DFT results

LaIr$_{2}$Al$_{2}$ (I4/mmm) by HSE06 hybrid DFT => formation energy per atom -1.0 eV/atom
PbCdSn$_{2}$Se$_{4}$ (Cmme) by PET-MAD-S 1.6 (machine-learned potential) => formation energy per atom -0.5 eV/atom
CrRh$_{4}$RuAl$_{2}$ (P4/mmm) by PBEsol+DMFT => largest paramagnetic-state d-shell local moment at long times 2.518 Bohr magnetons, maximum short-time (τ = 0) d-shell moment 2.991 Bohr magnetons
Ta$_{5}$C$_{3}$P$_{2}$ (R$\bar{3}$m) by r2SCAN meta-GGA => volume per atom 13 Å^3/atom
FrK2AgAu2Bi2 (C2/m) by r²SCAN0 => absorption edge at α = 10 μm⁻¹ 2.583 eV, reflectivity R(λ = 589 nm) 30.16 %, index of refraction at 589 nm 3.436, extinction coefficient at 589 nm 0.024, index of refraction at 193 nm 1.234, extinction coefficient at 193 nm 1.494
ZnGaSnBi$_{3}$ (Imm2), applied [001]–[100] shear of +6.75% by DFT (PBEsol) => near-Fermi-level density of states (DOS, window half-width ≈ 0.2 eV) 0.157 states/eV per atom, strain-induced change in total energy 10.61 meV per atom, shear stress 1.495 GPa
KAu$_{2}$P (I$\bar{4}$2d), biaxially strained by +1.5% in the (001) plane by HSE06 hybrid DFT (remark: doubtful) => effective mass of electrons 0.22 mₑ
Mo3WTe8 (Imm2) by r²SCAN+rVV10 (remark: doubtful: two programs disagree under rev-vdW-DF2) => hole effective mass (harmonic mean over directions) 1.359 mₑ
C$_{6}$Al$_{2}$Cl$_{10}$N$_{2}$S$_{4}$ (P$\bar{1}$), under 2 GPa by r²SCAN+D3(BJ) => hole effective mass (harmonic mean over directions) 3.391 mₑ
CIN (Pmmn) by GW (G0W0@r²SCAN) => calculated bandgap 7.4 eV
Ta$_{2}$TiWCo$_{8}$ (P$\bar{4}$m2), under 6 GPa by MACE-MPA-0 (machine-learned potential) => volume per atom 12 Å^3/atom
RuPt2Ni2Co5 (P4mm) by DFT (PBEsol) => near-Fermi-level density of states (DOS, window half-width ≈ 0.2 eV) 1.666 states/eV per atom, spin polarization near the Fermi level -57.78 %, max. atomic spin moment m$_{s}$ 1.829 Bohr magnetons
CaPbY$_{4}$O$_{8}$ (F$\bar{4}$3m) by MS1 => formation energy per atom -3.2 eV/atom
In$_{7}$GaSb$_{5}$As$_{3}$ (P3m1), under 8 GPa by DFT (PBEsol) => volume per atom 28 Å^3/atom
GaB$_{4}$As$_{3}$PSb (P1), biaxially strained by +2% in the (100) plane by HSE06 hybrid DFT => calculated bandgap 1.5 eV
K$_{2}$Au$_{2}$ZrTe$_{4}$ (C222) by DFT (PBEsol) => absorption edge at α = 10 μm⁻¹ 1.425 eV, reflectivity R(λ = 589 nm) 38.34 %, index of refraction at 589 nm 3.319, extinction coefficient at 589 nm 1.696, index of refraction at 193 nm 1.707, extinction coefficient at 193 nm 1.880
CuBiS2 (I-42d) by HSE03 => calculated bandgap 0.9 eV [observed: CuBiS2 (Pnma): band gap = 1.65 eV]
TiMnAs (P$\bar{6}$2m), magnetic moments in a 120° arrangement by DFT (PBEsol) (remark: doubtful: the average over energy may be far from the value at the Fermi level itself, and can even change the other way) => near-Fermi-level density of states (DOS, window half-width ≈ 0.2 eV) 0.598 states/eV per atom
AlCrNi$_{2}$C (P4/mmm) by HSE06 hybrid DFT => calculated bandgap 0.0 eV
MgZn3S3Te (P3m1), +4.5% shear strain between [0001] and [1-100] by r2SCAN meta-GGA => calculated E$_{g}$^dir 0.849 eV
Ru$_{4}$Rh$_{2}$NiAl$_{7}$ (C2/m) by r2SCAN meta-GGA => near-Fermi-level density of states (DOS, window half-width ≈ 0.4 eV) 0.285 states/eV per atom
BaNiO3 (barium nickel trioxide) (P6_3mc), +1.5% biaxial strain in the (0001) plane by BEEF-vdW => volume per atom 14 Å^3/atom [observed: unstrained BaNiO3 (P63mc): volume = 13.20 Å³/atom (diffraction)]
SrLaPt$_{2}$P$_{2}$ (P$\bar{3}$m1), biaxially strained by -1% in the (0001) plane by HSEsol => near-Fermi-level density of states (DOS, window half-width ≈ 0.2 eV) 0.158 states/eV per atom
LiMgIr$_{4}$Sn$_{4}$ (Pmm2), biaxially strained by -0.75% in the (001) plane by r2SCAN meta-GGA => volume per atom 18 Å^3/atom
V$_{7}$Ag (I4/mmm) by PET-OMAD-S (machine-learned potential) => bulk modulus B 171 GPa
CsRbRhCl$_{4}$Br$_{2}$ (I$\bar{4}$m2) by DFT (PBEsol) => polycrystalline transverse sound velocity 1.225 km s⁻¹, θ$_{D}$ from the mean sound velocity 133.2 K
MoNiCu$_{5}$ (Cm) by PET-OMat-S (machine-learned potential) (remark: without LO-TO splitting) => top zone-centre optical mode 261 cm^-1
CrVZrN$_{3}$ (P3m1), biaxially strained by +0.75% in the (0001) plane by DFT-LDA => near-Fermi-level density of states (DOS, window half-width ≈ 0.2 eV) 0.557 states/eV per atom, spin polarization near the Fermi level 0.14 %, max. atomic spin moment m$_{s}$ 1.705 Bohr magnetons, MAE per atom (> 0 for easy axis) -0.003 meV per atom, K$_{MCA}$ (> 0 for an easy axis) -0.054 MJ/m³, orbital moment m$_{orb}$ of the most strongly magnetic element -0.020 Bohr magnetons
Sr$_{2}$Ca$_{2}$Sb$_{2}$Se (I4/mmm) by HSE06 hybrid DFT => lattice constant a 5.324 Å, c-axis length 17.23 Å, density ρ 3.930 g/cm³, mean distance to the closest neighbouring atom 2.964 Å
ordered Ga$_{0.5}$Al$_{0.5}$As (P$\bar{4}$m2) by DFT (PBEsol) => hole effective mass (harmonic mean over directions) 0.155 mₑ
Ru$_{2}$PtAl$_{3}$ (P4/mmm) by HSE06 hybrid DFT => calculated bandgap 0.0 eV
Sb$_{3}$GaS$_{4}$Te$_{2}$ (Cm) by rMS-RPBEl => near-Fermi-level density of states (DOS, window half-width ≈ 0.2 eV) 0.264 states/eV per atom